DFT results

At the PBE level, WC-type VN(11-20) surface (t_film = 4.1 Å) shows a density of states within about 0.2 eV of the Fermi level of 1.016 states/eV per atom.

According to HSE06, a 2D sheet of PbSn3Se4 (remark: doubtful) has an electron affinity of 3.2 eV.

At the LDA level, O_N in Zr2N in P4_2/mnm, No. 136 (25% O substitution) shows a density of states within about 0.4 eV of the Fermi level of 0.505 states/eV per atom.

At the MACE-MPA-0 (machine-learned potential) level, Li9Sb2As in Cmcm, No. 63 shows a volume of 19 Å³/atom.

According to PBE, HfPdO3(11-20) surface in R-3, No. 148 (t_film = 5.5 Å) has a distance between the film's outermost nuclei of 4.507 Å.

Experiment gives AlP3O9 (P21/c) a volume of 13.98 Å³/atom (296 K, diffraction). According to PBE, AlP3O9 in Cc has a volume of 12 Å³/atom.

According to PET-OMat-S (machine-learned potential), Al3BP4 in P-43m, No. 215 has an energy of mixing from BP and AlP in the F-43m structure of 154.9 meV/atom.

At the SevenNet-0+D3(BJ) (machine-learned potential) level, ordered Sn0.5Ge0.5O2 in Pmmm, No. 47 shows a formation energy of -1.7 eV/atom.

At the RPBE level, WC-type NbN(11-20) surface (t_film = 8.9 Å) (remark: doubtful: it includes the strain energy of another functional's geometry) shows a surface energy of 2.6 J/m2.

According to HSE06@PBE, the (11-20) surface of SrHfCO in R3m (5.2 Å film) has a calculated band gap of 0.9 eV.

At the PBE+D3(BJ)-ATM level, AlSb in I-4m2, No. 119 shows a highest zone-centre vibration of the computed cell of 339.5 cm⁻¹.

At the r2SCAN level, B substituting for C (site 1 of 6) in GeSi3C3Sn in Pm (16.7% B) shows a density of states within about 0.4 eV of the Fermi level of 0.064 states/eV per atom.